Simulation summary

formula; space group; system; functional; remark; result; measured
tetragonal Ga5P4As; I-4m2, #119; -; hybrid DFT (HSE06); -; "a 3.892 Å; c-axis length 27.51 Å; density 4.364 g/cm³; average distance from each atom to its closest neighbor 2.377 Å; shortest interatomic contact 2.371 Å"; -
rhombohedral SnZrO3; R-3, #148; -; r2SCAN+rVV10; doubtful; electron effective mass m* 0.96 m_e; -
Sc2NiAl4Si2; -; (001)-oriented slab, about 9 Å thick (on the ordered crystal's own axes), with Mg for the outermost Sc; DFT (r2SCAN); doubtful; vacuum work function 3.13 eV; -
Ta3TiRu4; Im-3m; -; RPA@r2SCAN; -; ΔHf -0.42 eV per atom; -
tetragonal MgPt5Zn4; P4/mmm, #123; -; hybrid DFT (HSE06); -; calculated electronic band gap 0.00 eV; -
rhombohedral Co25Pb2; R-3m, #166; far pair; DFT (r2SCAN); -; minimum Pb–Pb separation 4.430 Å; -
α-copper indium diselenide; -; -; PBE0-1/3; -; "calculated widest band gap in the vicinity of the Fermi level 2.237 eV; calculated energy separation between the highest filled and lowest empty states 2.237 eV"; band gap = 1.02 eV (chalcopyrite)
hexagonal niobium diboride; P63/mmc, #194; -; PET-OMAD-S (machine-learned potential); -; ΔHf -0.70 eV per atom; NbB2 (P6/mmm): formation enthalpy = -198 kJ/mol (298 K, calorimetry)
tetragonal CuCd2InS4(100) slab; I-42m, #121; 11.3 Å film; DFT (r2SCAN); -; calculated electronic band gap 1.05 eV; -
cubic K3WS4; I-43m, #217; neutral vacant potassium site (Va(K)), 32-atom cell; optB88-vdW; -; electronic DOS in a window of about ±0.4 eV centered on the Fermi energy 0.495 states/eV per atom; -
cubic Hf4Ta4Mn3Ru5; P-43m, #215; -; hybrid DFT (HSE06); -; calculated electronic band gap 0.00 eV; -
orthorhombic TaNbWMo; Cmmm, #65; -; TPSS; -; calculated electronic band gap 0.00 eV; -